We ran vdW-DF2 on CaZn7O12 (Im-3) and found that its density of states within about 0.4 eV of the Fermi level is 0.815 states/eV per atom. We ran GGA-PBEsol on V7Ir (I4/mmm) and found that its density of states within about 0.2 eV of the Fermi level is 0.878 states/eV per atom, its shear modulus (Hill average) is 83.16 GPa, its Young's modulus (Hill average) is 222.5 GPa, its elastic constant C11 is 331.8 GPa, its elastic constant C12 is 196.0 GPa and its elastic constant C13 is 158.2 GPa. We ran GGA-PBEsol on orthorhombic CoB (Pnma) and found that its reflectance at 589 nm is 61.87 %, its refractive index at 589 nm is 2.879 and its refractive index at 193 nm is 2.130. When monoclinic C₆N₆O₃ (P2₁) is calculated with r2SCAN+rVV10 (remark: doubtful), the hole mass (harmonic mean over directions) is 4.967 m_e. We ran MACE-MPA-0 (machine-learned potential) on hexagonal Ga₂Al₃MnY₃ (P6̄2m) and found that its bulk modulus is 77 GPa. When orthorhombic Ru₅Mn (Amm2) (lattice fixed to that of MnFe₅) is calculated with GGA-PBEsol, the density of states within about 0.2 eV of the Fermi level is 0.632 states/eV per atom. When Fr2SnH6 (P-3m1) is calculated with PET-MAD-S 1.6+D3(BJ) (machine-learned potential), the bulk modulus is 16 GPa. When hexagonal Na₂SeS (P6₃mc) is calculated with r²SCAN, the volume is 23.4 Å³ per atom. We ran r²SCAN on rhombohedral Al₅In₂P₆As (R3m) (under biaxial strain of +1.5% in the (112̄0) plane, other dimensions fixed) (remark: doubtful) and found that its mean electron mass is 0.35 electron masses. When tetragonal ZrO₂ (P4₂/nmc) ([100], [001] shear strain component = +1.5%) is calculated with rSCAN, the mean electron mass is 0.83 electron masses. We ran r²SCAN on hexagonal FeGaCu₂O₄ (P6̄m2) and found that its volume is 11.1 Å³ per atom. We ran PET-MAD-S 1.6 (machine-learned potential) on tetragonal LiBGeO₄ (I4̄) (biaxially strained by +0.5% in the (110) plane) and found that its volume is 10.0 Å³ per atom. When unstrained LiBGeO4 (I-4) is measured, the volume is 9.99 Å³/atom (diffraction). When triclinic C₁₆H₁₀CdN₄O₂ (P1̄) is calculated with r2SCAN+D3(BJ), the hole mass (harmonic mean over directions) is 2.264 m_e. We ran GGA-PBEsol on orthorhombic Ti₂HfBa₃O₉ (Amm2) (biaxially strained by -2.25% in the (010) plane) and found that its volume is 12.9 Å³ per atom. We ran r²SCAN on rhombohedral Mo₁₂NbTa (R3̄) and found that its theoretical band gap is 0.00 eV. We ran GGA-PBEsol on cubic AgPd₂Mg (Fm3̄m) and found that its energy of formation is -0.42 eV per atom. We ran TM on rhombohedral Bi₂ScKO₆ (R3) and found that its volume is 15.0 Å³ per atom. We ran DFT-LDA on rock-salt YSe (Fm-3m) (at 3 GPa) and found that its density of states within about 0.2 eV of the Fermi level is 0.496 states/eV per atom and its mean Fermi velocity is 8.433 10⁵ m/s. When In3Ga4P3Sb4 (R3m) is calculated with PET-MAD-S 1.6 (machine-learned potential), the shear modulus (Hill average) is 28.26 GPa, the Young's modulus (Hill average) is 71.91 GPa, the elastic constant C11 is 89.49 GPa, the elastic constant C12 is 32.34 GPa, the elastic constant C13 is 29.50 GPa and the elastic constant C33 is 113.7 GPa. When tetragonal RuRh₆Cr (P4/mmm) is calculated with GGA-PBEsol, the elastic constant C13 is 192.8 GPa, the elastic constant C33 is 460.2 GPa, the elastic constant C44 is 220.0 GPa, the largest spin moment on one atom is 1.841 μB, the Poisson's ratio (Hill average) is 0.238 and the longitudinal speed of sound in a polycrystal is 6.602 km/s. We ran PET-MAD-S 1.6 (machine-learned potential) on cubic Rb₃AsS₄ (I4̄3m) and found that its energy of formation is -1.03 eV per atom. We ran GGA-PBEsol on KAg3CdC6N6 (P312) and found that its energy of formation is 0.29 eV per atom. When NbMo2CrN2 (P4mm) (+1% biaxial strain in the (001) plane) is calculated with PBEsol+DMFT, the largest lasting moment of a d shell in the paramagnet is 2.275 μB and the largest instantaneous moment of a d shell is 2.798 μB. We ran M06-2X on monoclinic C₆H₈Cl₂N₂Ni (P2/c) and found that its theoretical band gap is 7.40 eV.